Simulation summary

Crystal	Space group	Case	Theory	Remark	Result	observed
Sc3FeCo2	P4/mmm	-	r2SCAN	-	net spin moment 0.43 μB/atom	-
Hf5Fe2Cu	P3m1	-	r2SCAN	-	formation enthalpy -0.10 eV/atom	-
La2PdAs2	P63/mmc	-	r2SCAN	-	calculated density 6.98 g/cc; energy above the convex hull of competing phases 1 meV per atom; E_coh 5.11 eV/atom; Fermi-level density of states 0.12 per eV per atom	-
Gd3RuO6	P21/c	-	r2SCAN	-	calculated density 8.43 g/cc; energy above the convex hull of competing phases 152 meV per atom; E_coh 6.48 eV/atom	-
Bi2NiO5	P21/c	-	r2SCAN+U+rVV10	-	calculated direct gap Eg^dir 1.40 eV	-
Zn2NiPtS4	P42nm	-	r2SCAN+rVV10	the magnetic order is undecided	maximum on-site magnetic moment 1.33 μ_B; magnetization 0.00 T; modulus of the electron spin polarization P(EF) 0.00 %; FM stabilisation energy against the most favourable competing order -1.6 meV per magnetic atom	-
Sr2Ge3	C2/m	-	r2SCAN	-	formation enthalpy -0.61 eV/atom	-
Mg3O2(TeO3)	P-1	-	r2SCAN+rVV10	-	formation enthalpy -2.29 eV/atom	-
WMo	Cmmm	-	r2SCAN	-	calculated E_gap 0.00 eV	-
Fe2NiSn3	Cmmm	-	r2SCAN	-	formation enthalpy 0.04 eV/atom	-
DyVO4	P21/c	-	r2SCAN	-	formation enthalpy -3.24 eV/atom	-
hexagonal nickel(II) sulfide	-	-	r2SCAN linear response	-	magnon bandwidth from linear-response theory 330 meV; Weiss temperature from linear-response exchange parameters -508 K; spin-wave velocity vsw from linear-response theory 109.3 km s⁻¹; mean-field Néel temperature T_N from linear-response theory 786 K	Curie-Weiss temperature = -3000 K (β, NiAs type, powder, approximate, fit 300-750 K, magnetic susceptibility)
Fe7(BF4)2F19	R-3	-	r2SCAN+U	-	modulus of rigidity 43 GPa; Young's modulus (Y) 97 GPa	-
Nb5Ru4B	P21/m	-	r2SCAN	-	net spin moment 0.00 μB/atom	-
bismuth uranate	P21/c	(011) surface plane	r2SCAN	perhaps lowered by a distortion	surface energy σ 0.65 J/m^2	-
FeNi6B3	P63mc	double counting: fixed, bands: r2scan, kelvin: 600	r2SCAN+DMFT at 600 K with a fixed double counting	-	magnetic-ion character at the poorer band edge in DMFT, set to 0 if gapless or if a wide band determines the gap 0.00 %	-
Cu4I3Br	Cm	(20-1) surface	r2SCAN	-	surface energy σ 0.02 J/m^2	-
CuHfTaTe5	P21/m	-	r2SCAN+rVV10	-	calculated density 8.39 g/cc; energy above the convex hull of competing phases 108 meV per atom; E_coh 4.43 eV/atom; Fermi-level density of states 0.35 per eV per atom	-
MoReOs6	P-6m2	(10-13) surface	r2SCAN	-	surface energy σ 3.49 J/m^2	-
Sc6Mn3Ni6RuGa2	C2/m	-	r2SCAN	-	modulus of rigidity 62 GPa; Young's modulus (Y) 158 GPa	-
Mn3O4	I41/amd	-	r2SCAN+U	-	average volume per atom 11.3 Å^3/atom	volume = 11.16 Å³/atom (diffraction)
Ga2AlB3	P-1	no spin	r2SCAN	-	average volume per atom 12.4 Å^3/atom	-
Ba2GaSe3	P21	-	r2SCAN	-	calculated density 5.13 g/cc; energy above the convex hull of competing phases 14 meV per atom; E_coh 4.23 eV/atom	-
FeS	R-3m	-	r2SCAN+rVV10	-	formation enthalpy -0.39 eV/atom	FeS (α, P-62c): formation enthalpy = -0.5182 eV/atom (298 K)